DFT results

tetragonal K₂Sr₂Ta₃O₁₀ (I4/mmm) by r2SCAN -> crystallographic density D_x 6.93 g/cc, energy relative to competing phases 28 meV per atom, cohesive energy E_c 6.42 eV atom⁻¹, N(E_F) 0.22 per eV per atom
ZnTe with 1% CdTe, doped with 10^17.5 cm⁻³ As, grown at 950 °C with anion share 0.5 and 10^0 bar of hydrogen by our DFT code (r2SCAN) (remark: in holes, at the solubility limit) -> log₁₀(doping limit/cm⁻³) 20.16
cation-first InAs-on-GaInSb₂ heterojunction at a strain of +0.25% by VASP (LAK) (remark: positive if it keeps its carrier in the second material) -> valence-band lineup 0.492 eV, conduction band offset (CBO) -0.499 eV
tetragonal YCu₄Al₈ (I4/mmm) by r2SCAN -> volume 15.0 A^3/atom
orthorhombic Tl₂Ag₂SiS₄ (Ibam) by r2SCAN+rVV10 -> ΔE_f -0.52 eV atom⁻¹
As in Si(001) under +3.5% strain exposed to Ga at Δμ_Ga = −0.65 eV by VASP (PBE) -> surface energy per unit area 1.21 J/m², chemical potential Δμ at clearing -0.443 eV, chemical-potential margin to the nearest phase boundary 0.21 eV, segregation energy (E_segr) -1.37 eV
tetragonal Cu₄TiS₄ (I4̄2m), (001) facet by HSE06, with the vacuum from r2SCAN+rVV10 -> ionisation energy calculated with HSE06 6.83 eV, HSE06 electron affinity of the most stable surface 4.45 eV
tetragonal Ti₅Te₄ (I4/m) by r2SCAN -> crystallographic density D_x 6.38 g/cc
thallium-doped SnO with a dopant concentration of 10^18.5 cm⁻³, annealed at 250 °C after growth at 300 °C, an anion share of 1 and a hydrogen partial pressure of 10^−2 bar by our DFT code (r2SCAN) (remark: hydrogen from H2 or its compound with the anion, whichever gives it the lower chemical potential; an upper limit) -> log₁₀(compensating charge density/cm⁻³) 12
vacancy-ordered double perovskite K2PdCl6 (Fm-3m) by HSE06 -> calculated band gap 2.21 eV
tetragonal BaAu₂I₄ (I4₁/a) by r2SCAN+rVV10 -> crystallographic density D_x 6.54 g/cc, energy relative to competing phases 66 meV per atom, cohesive energy E_c 3.09 eV atom⁻¹
orthorhombic NaHgF₃ (Pnma) by r2SCAN -> crystallographic density D_x 6.31 g/cc, energy relative to competing phases 36 meV per atom, cohesive energy E_c 2.95 eV atom⁻¹
monoclinic K₂Zn₂O₃ (P2₁/c) by r2SCAN -> crystallographic density D_x 4.12 g/cc, energy relative to competing phases 1 meV per atom, cohesive energy E_c 3.43 eV atom⁻¹
orthorhombic Ba₄BeZnP₄ (I222) by r2SCAN+rVV10 -> magnetic moment per atom 0.00 μ_B/atom
hexagonal Ca₂Y₃Pb₃ (P6₃/mcm), (0001) facet by PBE -> work function Φ 2.98 eV
monoclinic B₂SeS (P2/m) by r2SCAN+D4 -> ΔE_f -0.34 eV atom⁻¹
rhombohedral KBi₂F₇ (R3̄m) by r2SCAN -> crystallographic density D_x 5.79 g/cc, energy relative to competing phases 49 meV per atom, cohesive energy E_c 3.81 eV atom⁻¹
delafossite AgRhO₂ (R3̄m) by r2SCAN+rVV10 -> calculated band gap 0.85 eV [experimental value: band gap = 1.7 eV (powder, diffuse reflectance)]
hexagonal Pd₆Ge₂P (P6̄) by r2SCAN -> ΔE_f -0.51 eV atom⁻¹
orthorhombic Rb₂Zn₃S₄ (Ibam) by r2SCAN -> crystallographic density D_x 3.81 g/cc, energy relative to competing phases -25 meV per atom, cohesive energy E_c 3.13 eV atom⁻¹
Li5Pt2 (Cmmm) by PBE -> crystallographic density D_x 7.04 g/cc, energy relative to competing phases 34 meV per atom, cohesive energy E_c 3.18 eV atom⁻¹, N(E_F) 0.29 per eV per atom
trigonal KCuMn₂O₆ (P3̄1m) by a learned potential, on a structure that the potential relaxed and DFT didn't -> mean atomic volume of the structure optimised with a machine-learned potential and not with DFT 13.41 A^3/atom, MLFF formation energy E_form of the MLFF-optimised structure without DFT re-optimisation -1.574 eV atom⁻¹, ML-potential decomposition energy (negative if stable, structure relaxed by the potential and not by DFT) 25 meV per atom
crystal of WS₂ grown at anion share 0.77 and a temperature of 1100 °C, with niobium doping of 10^20.5 per cm³ by HSE06 defect energies with mass action -> log10 p (cm^-3) 20.50, supersaturation Δμ -0.0977 eV
layer of ZnCdSe₂ on +0%-strained GaIn₃As₄, starting with the anion plane by PBEsol -> strain magnitude in the barrier 2.10 %